Calculated properties

According to r2SCAN+rVV10, cubic Ba$_6$Sn$_2$NF in Fm$\bar{3}$m, No. 225 has an E$_f$ of -1.35 eV per atom.
At the r²SCAN level, rhombohedral Sc-Ru-Ir-Sn compound Sc$_4$RuIr$_2$Sn in R$\bar{3}$m, No. 166 shows a B$_0$ of 139 GPa.
At the r²SCAN level, orthorhombic La-Ni-Sn compound La$_3$Ni$_2$Sn$_3$ in Cmcm, No. 63 shows an average atomic basin volume of lanthanum from Bader analysis of 24.2 Å^3, an average atomic basin volume of nickel from Bader analysis of 19.6 Å^3 and an average atomic basin volume of tin from Bader analysis of 29.8 Å^3.
According to r²SCAN, orthorhombic Er-Cu-Sn compound Er$_3$Cu$_4$Sn$_4$ in Immm, No. 71 has a 450 nm reflectance of 49 %, a 550 nm reflectance of 47 %, a 633 nm reflectance of 48 % and a 650 nm reflectance of 49 %.
According to r2SCAN+rVV10, monoclinic C$_9$H$_{24}$Ga$_2$N$_2$ in P2/c, No. 13 has an electron band mass of 0.72 m_e.
According to r²SCAN, tetragonal YSc$_2$ZnC (yttrium scandium zinc carbide) in P4/mmm, No. 123 has a B$_0$ of 91 GPa.
At the r²SCAN level, orthorhombic Y-Pd-Cu compound Y$_4$Pd$_3$Cu in Pmm2, No. 25 shows an optical absorption per unit volume of a small spherical particle in water between 400 and 700 nm of 24 μm²/μm³ and an optical absorption per unit volume of a small spherical particle in water between 700 and 1350 nm of 6.9 μm²/μm³.
According to r2SCAN+U, Mn7Si3O14 in P21 has a mean atomic volume of 11.5 Å3/atom.
At the r²SCAN level, ScPdSi in Pnma (remark: metallic, and in good metals electrons carry most of the heat) shows an electronic thermal conductivity from the Wiedemann–Franz law at room temperature of 10 W/(m·K), a Pugh ratio (K/G) of 2.58, a longitudinal sound velocity of 5.83 km s⁻¹, a speed of sound (transverse waves) of 2.95 km s⁻¹, an average sound velocity of 3.31 km s⁻¹, a T$_D$ of 386 K and a minimum phonon thermal conductivity of 1.0 W/(m·K). When it is measured, the Debye temperature is 354 K (orthorhombic TiNiSi type, calorimetric, heat capacity).
According to r²SCAN, orthorhombic Ba-Sr-Cd compound BaSr$_2$Cd$_4$ in Immm, No. 71 has an average atomic basin volume of barium from Bader analysis of 30.7 Å^3, an average atomic basin volume of strontium from Bader analysis of 25.1 Å^3 and an average atomic basin volume of cadmium from Bader analysis of 40.4 Å^3.
According to r2SCAN shifted to the HSE06 gap, Rb3AuPb4 in Pmmn has a theoretical blueshift of the absorption onset from the bandgap of 0.29 eV, a threshold energy for direct absorption of 10 per micrometer of 1.24 eV, a linear absorption coefficient (direct transitions, 589 nm) of 44 per μm and a theoretical maximum power conversion efficiency of a 0.5 μm thick solar cell from direct absorption of 18.1 %.
According to r2SCAN+rVV10 shifted to the HSE06 gap, C18H14O4 in P-1 has a refractive index n for 589 nm light polarised at 37° to the c axis of 1.55, an index of refraction at 28° to the b-axis for a wavelength of 589 nm of 2.01 and an index of refraction at 32° to the a-axis for a wavelength of 589 nm of 2.13.
According to r²SCAN, orthorhombic Co-Ni-Ga compound CoNi$_5$Ga$_6$ in Immm, No. 71 has a mean Bader charge on cobalt atoms of -0.21 e, a mean Bader charge on nickel atoms of -0.36 e and a mean Bader charge on gallium atoms of 0.33 e.
At the r²SCAN level, tetragonal Ca$_2$Pd$_4$GaAs$_3$ (calcium palladium gallium arsenide) in P$\bar{4}$m2, No. 115 shows an interband ε$_2$ at 0.5 eV of 82, an interband ε$_2$ at 0.75 eV of 39, an interband ε$_2$ at 1 eV of 27, an interband ε$_2$ at 1.25 eV of 21, an interband ε$_2$ at 1.5 eV of 17 and an interband ε$_2$ at 2 eV of 9.1.
According to r2SCAN+rVV10, triclinic C$_{29}$H$_{29}$NO$_8$S$_2$ in P1, No. 1 has a pressure derivative of the band gap of -44.1 meV/GPa, a theoretical band-gap deformation potential dE_g/d ln V of 0.53 eV, a theoretical rate of change of the minimum vertical gap with the natural logarithm of volume of 0.53 eV and a hydrostatic bulk modulus of 12.0 GPa.
At the r²SCAN level, tetragonal LaIrPF in P4/nmm, No. 129 shows an interband ε$_2$ at 3 eV of 17 and an interband ε$_2$ at 5 eV of 7.0.
At the r2SCAN+rVV10 level, orthorhombic HgZnTe$_2$ (mercury zinc telluride) in Pna2$_1$, No. 33 shows an E$_f$ of -0.34 eV per atom.
According to r2SCAN+rVV10, cubic Rb$_2$CaGeI$_6$ in Fm$\bar{3}$m, No. 225 has an E$_f$ of -1.27 eV per atom.
According to r2SCAN+rVV10 shifted to the HSE06 gap, orthorhombic Sc(SeH)Se in Pmn2$_1$, No. 31 has a theoretical blueshift of the absorption onset from the bandgap of 0.77 eV, a threshold energy for direct absorption of 10 per micrometer of 2.79 eV, a linear absorption coefficient (direct transitions, 589 nm) of 0.00 per μm and a theoretical maximum power conversion efficiency of a 0.5 μm thick solar cell from direct absorption of 9.3 %.
At the r²SCAN level, tetragonal RuAgP (ruthenium silver phosphide) in P4/nmm, No. 129 shows a mean imaginary part of the interband dielectric function from 800 to 2500 nm of 6.5.
At the r²SCAN level, tetragonal Ca$_2$Sc$_2$Ge$_2$O in I4/mmm, No. 139 shows an interband ε$_2$ at 0.5 eV of 9.5, an interband ε$_2$ at 0.75 eV of 14, an interband ε$_2$ at 1 eV of 11, an interband ε$_2$ at 1.25 eV of 11, an interband ε$_2$ at 1.5 eV of 11 and an interband ε$_2$ at 2 eV of 11.
According to r2SCAN+rVV10, trigonal CsYSnBr$_6$ (cesium yttrium tin bromide) in P312, No. 149 has a V$_{zz}$(Sn) of 0.13 ×10²¹ V/m², an EFG asymmetry parameter η at the Sn site of 0.00, a V$_{zz}$(Br) of -10.1 ×10²¹ V/m², an EFG asymmetry parameter η at the Br site of 0.63, a magnitude of the Br quadrupole coupling constant of 75.6 MHz and a Br NQR frequency ν$_{NQR}$ (highest line) of 40.2 MHz.
At the r²SCAN level, tetragonal Ba$_2$MgAg$_3$As$_4$ (barium magnesium silver arsenide) in P$\bar{4}$m2, No. 115 shows a L* (CIELAB colour) of 66, a CIE a* of -3, a CIELAB b* (+ yellow, − blue) of -3 and a chroma (C*$_{ab}$) of 4.
At the r²SCAN level, Pt6Ga2B in Fm-3m shows an E$_f$ of -0.37 eV per atom.
At the r²SCAN level, orthorhombic Y$_6$GaS$_4$ (yttrium gallium sulfide) in Cmcm, No. 63 shows an optical absorption per unit volume of a small spherical particle in water between 400 and 700 nm of 33 μm²/μm³ and an optical absorption per unit volume of a small spherical particle in water between 700 and 1350 nm of 7.9 μm²/μm³.
According to r²SCAN, cubic Y-Ni-Au-In compound YNiAuIn in F$\bar{4}$3m, No. 216 has a mean atomic volume of 19.1 Å3/atom.
According to r²SCAN, orthorhombic Pd-Au-Al compound Pd$_{14}$AuAl in Amm2, No. 38 has a plasma energy of 4.11 eV, an RMS Fermi velocity of 2.91 ×10⁵ m/s, an electrical resistivity times electron MFP of 10.6 ×10⁻¹⁶ Ω m², a lowest Drude plasma frequency of 3.16 eV, a largest principal value of ω$_p$ of 4.68 eV and a resistivity–mean free path product along the best axis of 8.39 ×10⁻¹⁶ Ω m².
According to r2SCAN+U, monoclinic Na$_4$CaFe$_4$(PO$_4$)$_6$ in C2, No. 5 has a number of 3d electrons per iron atom in filled states of 5.6, a normalized first moment of the occupied Fe 3d projected density of states about the VBM of -5.85 eV, a number of 3p electrons per phosphorus atom in filled states of 1.0, a normalized first moment of the occupied P 3p projected density of states about the VBM of -4.95 eV, a number of 2p electrons per oxygen atom in filled states of 5.1 and a normalized first moment of the occupied O 2p projected density of states about the VBM of -2.75 eV.
According to r2SCAN with spin–orbit coupling, monoclinic indium(III) bromide in C2/m, No. 12 has a valence-band spin splitting Δ$_v$ of 0.00 meV, a VB spin-splitting coefficient α of 0.00 eV Å, a conduction-band spin splitting of 0.00 meV and a SOC-induced spin-splitting parameter α (conduction band) of 0.00 eV Å.
At the r2SCAN+rVV10 level, alpha-ZrNI in Pmmn shows a magnitude of the N quadrupole coupling constant of 0.270 MHz, a N NQR frequency ν$_{NQR}$ (highest line) of 0.260 MHz, a V$_{zz}$(I) of -16.4 ×10²¹ V/m², an EFG asymmetry parameter η at the I site of 0.12, a magnitude of the I quadrupole coupling constant of 273 MHz and an I NQR frequency ν$_{NQR}$ (highest line) of 81.5 MHz.
At the r²SCAN level, cubic LiTl$_2$AlF$_6$ (lithium thallium aluminum fluoride) in Fm$\bar{3}$m, No. 225 shows a mean atomic volume of 13.5 Å3/atom.
At the r2SCAN+rVV10 level, (NO)(SO3Cl) in P21/c shows an effective mass of holes at 9° to the c-axis of 5.4 m_e, an effective hole mass along a direction tilted 9° from the normal to the b–c plane of 22 m_e and a hole eff. mass (b direction) of 33 m_e.